[PBE] cubic Zr3FeAl2C (Fd-3m, #227): largest spin moment on one atom = 1.290 μB
[PBEsol] monoclinic GaAl2BAs4 (Cm, #8): volume = 20.4 Å³/atom
[PET-OMat-S (machine-learned potential)] Ti3C2 MXene (P63/mmc), at 8 GPa: volume = 11.8 Å³/atom
[PBE] trigonal ordered Sc0.5Al0.5N (P3m1, #156), +3% (0001) biaxial strain: strain normal to the (0001) plane = -4.735 %
[SevenNet-l3i5 (machine-learned potential)] rhombohedral LiNbF6 (lithium hexafluoroniobate) (R-3, #148) (remark: doubtful): energy of formation = -3.13 eV/atom
[r²SCAN] H2MnO2, two-dimensional structure, isotropic in-plane strain of +2%: ionization energy = 2.29 eV
[MACE-MPA-0 (machine-learned potential)] HfTiSe4 (P21/c), at 6 GPa: enthalpy relative to the R-3m structure = -70.16 meV/atom
[PBE] orthorhombic Ba3SrSn4O12 (Pmm2, #25), uniaxial [100] strain of -2.4%: calculated band gap = 1.40 eV
[PBEsol] Co2Pt3Si10 (I4/mmm), at 1.5 GPa: density of states within about 0.4 eV of the Fermi level = 0.179 states/eV per atom
[LDA] cubic ordered Mg0.75Cd0.25O (Pm-3m, #221), under 4.5 GPa pressure: volume = 10.1 Å³/atom
[LAK] MoSe2 (molybdenum diselenide), two-dimensional structure: lowest optical phonon at the zone centre (negative if imaginary) = 164.2 cm⁻¹
[PBE+U] triclinic Gd2NBr3 (P-1, #2): lattice constant a = 8.302 Å, lattice constant b = 8.685 Å, lattice constant c = 10.90 Å; vs measured: a = 8.266, b = 8.288, c = 10.255 Å (crystal structure determination, on the paper's own axes)
[SevenNet-0 (machine-learned potential)] orthorhombic Ca2BiNbO6 (Pmm2, #25): energy of formation = -2.35 eV/atom
[PBEsol0] monoclinic Sc5InN6 (P2/m, #10), uniaxial [010] strain of +1%: calculated smallest direct gap = 2.184 eV
[revPBE+D3(BJ)] 1T-tin(IV) selenide (P-3m1, #164), uniaxial [1-100] strain of -1.5%: volume = 24.7 Å³/atom; vs measured: unstrained SnSe2 (P-3m1): volume 25.73 Å³/atom (diffraction)
[PBEsol] rhombohedral YAlO3 (yttrium orthoaluminate) (R32, #155): calculated smallest direct gap = 4.308 eV
[PBE] wurtzite ZnO (P63mc), -0.8% uniaxial strain along [1-100]: lowest optical phonon at the zone centre (negative if imaginary) = 89.66 cm⁻¹
[r2SCAN+D3(BJ)] monoclinic TiBr4 (titanium tetrabromide) (C2/c, #15), -2.4% (001) biaxial strain (remark: doubtful): mean electron mass = 4.73 m_e
[SCAN] monoclinic ordered PdGe0.5Si0.5 (P21/m, #11), at the lattice parameters of Ni2GeSi: density of states within about 0.2 eV of the Fermi level = 0.173 states/eV per atom
[PET-OMat-S (machine-learned potential)] corundum-type indium sesquioxide (R-3c, #167), uniaxial [11-20] strain of +0.75%: energy relative to the unstrained cell = 0.413 meV/atom, uniaxial stress, positive in tension = 1.333 GPa
[LDA] orthorhombic ordered Hf0.4Ti0.6N (Immm, #71) (remark: doubtful: it includes the strain energy of another functional's geometry): energy of formation = -2.16 eV/atom
[LDA] cubic perovskite CsCdF3 (Pm-3m), +3.6% shear strain between [001] and [110]: calculated band gap = 2.96 eV
[r²SCAN] hexagonal Hf4AlN3 (P63/mmc, #194): energy of formation = -1.54 eV/atom
[PBE] triclinic YW6P4Cl4 (P-1, #2), uniaxial [010] strain of -2.4%: longest distance from W to its first shell of neighbours = 3.047 Å, mean transverse strain = 0.378 %
[PET-OMAD-S+D3(BJ) (machine-learned potential)] tetragonal Sr2ZnN2 (I4/mmm, #139), -2% (100) biaxial strain: volume = 17.4 Å³/atom; vs measured: unstrained Sr2ZnN2 (I4/mmm): volume 19.24 Å³/atom (diffraction)
[vdW-DF] trigonal Co3Ni4Cu3 (P3m1, #156): net moment = 0.66 μB/atom
[HSE06@PBE] beta-quartz silicon dioxide, +1.5% (10-10) biaxial strain: calculated smallest direct gap = 7.443 eV; vs measured: unstrained SiO2 (P42/mnm): optical gap 8.75 eV (single crystal, 290 K, optical absorption threshold)
[PBEsol] TaGe2 (I4/mmm), at 3 GPa (remark: without LO-TO splitting): top optical phonon = 235 cm-1
[LDA] ordered AlSe0.5S0.5, two-dimensional structure: lowest optical phonon at the zone centre (negative if imaginary) = 70.63 cm⁻¹
[PET-OMat-S (machine-learned potential)] cubic ordered Zn0.25Cd0.75S (P-43m, #215): volume = 24.5 Å³/atom
[HSE06] SnSeTe, two-dimensional structure (remark: doubtful: this k-mesh is coarse for a metal): work function = 5.27 eV
[PBEsol] tetragonal InGa4As2Sb3 (I-4m2, #119), +1.6% (001) biaxial strain: volume = 27.7 Å³/atom